orthorhombic Hf1 Pd1 Si1 (Pnma), neutral Al at an interstitial site (Alᵢ), 24-atom simulation cell
functional: DFT-HSE06
theoretical HOMO-LUMO energy gap ΔEHL: 0.000 eV

hexagonal In1 Ni3 (P6₃/mmc), Al-for-In substitution (AlIn), site fraction 1/6
functional: vdW-DF-cx
electronic density of states near the Fermi level (within about 0.4 eV): 1.190 states/eV per atom
near-EF spin polarization: -16.20 %
largest on-site spin moment: 0.155 μ_B

rhombohedral ordered Cs₀.₅Na₀.₅PbBr₃ (R3), neutral Br-site vacancy (VBr) (site 2 of 2), 30-atom supercell, elemental reference states
functional: MACE-MPA-0 (machine-learned potential)
defect formation enthalpy ΔHf: 1.97 eV

orthorhombic Ge6 Ti2 V1 (C222)
functional: DFT-PBEsol
formation enthalpy: -0.44 eV/atom

monoclinic Ca1 O5 Te1 Zn1 (C2/c), neutral Zn-on-Te antisite defect (ZnTe), 32-atom simulation cell
functional: DFT-r2SCAN
remark: doubtful
total spin moment per cell: 2 μ_B

L12 Pt₃Pb (Pm3̄m)
functional: DFT-r2SCAN
volume: 17.2 Å3/atom
lab value: volume = 16.71 Å³/atom (diffraction)

BaPtPdIn2 (P4/nmm), (100) surface, 4.7 Å film
functional: PET-MAD-S 1.6 (machine-learned potential)
specific surface energy: 0.71 J/m²

CuSO4 (P21/m), sheet, 3 layers
functional: r²SCAN+D3(BJ)
remark: not the ground state; doubtful
electron band mass: 3.69 m₀

CuGaSnSe4 (I-4), neutral Cu-on-Ga antisite, 35-atom cell
functional: DFT-PBEsol
theoretical HOMO-LUMO energy gap ΔEHL: 0.000 eV

Heusler MnRu2Ga (Fm-3m), (110) surface, 6.3 Å film
functional: DFT-r2SCAN
remark: not the ground state
mean nearest-neighbour distance: 2.528 Å
slab thickness between the outermost nuclei: 4.540 Å
minimum interatomic distance: 2.465 Å

tetragonal Pd1 Sr2(100) surface (I4/mcm), film thickness 11.1 Å
functional: HISS
remark: doubtful: it includes the strain energy of another functional's geometry
specific surface energy: 0.27 J/m²

Zr3SnS8 (Cm)
functional: rev-vdW-DF2
volume: 22.9 Å3/atom

rhombohedral C1 Ga1 Hf2 (R3m)
functional: LAK
electronic density of states near the Fermi level (within about 0.4 eV): 0.271 states/eV per atom

In3Al2As4Sb (Imm2), (010) surface, 8.5 Å film
functional: DFT-PBEsol
valence band maximum below the vacuum level: 4.75 eV

rhombohedral As1 Au3 K1 Na2 P1 (R3m)
functional: DFT-PBEsol
vt (polycrystal): 1.474 km/s
ΘD (elastic): 172.6 K

tetragonal Ag1 Hf1 Nb1(001) surface (P4/nmm), film thickness 9.6 Å
functional: DFT (LDA)
remark: doubtful: it includes the strain energy of another functional's geometry
specific surface energy: 3.42 J/m²

tetragonal Fe1 Mg1 O2 (P4/mmm)
functional: DFT-PBEsol
theoretical VBM–CBM gap: 0.00 eV

ScPdSi (Pnma), Ge substituting for Si, 1 in 8
functional: DFT-r2SCAN
electronic density of states near the Fermi level (within about 0.4 eV): 0.515 states/eV per atom

tetragonal Nb1 Pd3 Zr4(110) surface (P4/mmm), film thickness 4.8 Å
functional: HSEsol
electronic density of states near the Fermi level (within about 0.2 eV): 0.822 states/eV per atom

monoclinic Mo1 V10(001) surface (C2/m), film thickness 16.8 Å
functional: r²SCAN+SOC
remark: doubtful: it includes the strain energy of another functional's geometry
specific surface energy: 3.10 J/m²

PdInPb (Ima2)
functional: MACE-MPA-0 (machine-learned potential)
formation enthalpy: -0.30 eV/atom

monoclinic Al1 Cu1 S1 Se1 (Cc), Sn-for-Al substitution (SnAl), site fraction 1/10
functional: DFT (LDA)
remark: doubtful: the moment doesn't fit the electron count, so bands are partly filled on this k-mesh
total spin moment per cell: 0.853 μ_B
largest on-site spin moment: 0.105 μ_B

β-Si3N4 (P63/m)
functional: r²SCAN-L
theoretical largest spacing between adjacent energy levels near the Fermi level: 4.661 eV
theoretical HOMO-LUMO energy gap ΔEHL: 4.661 eV
lab value: Si3N4 (amorphous): band gap = 5.0 eV (approximate value)

tetragonal Ge2 N4 Si1 (I4₁/amd), Ga-for-Ge substitution (GaGe), site fraction 1/8
functional: DFT (LDA)
theoretical HOMO-LUMO energy gap ΔEHL: 0.000 eV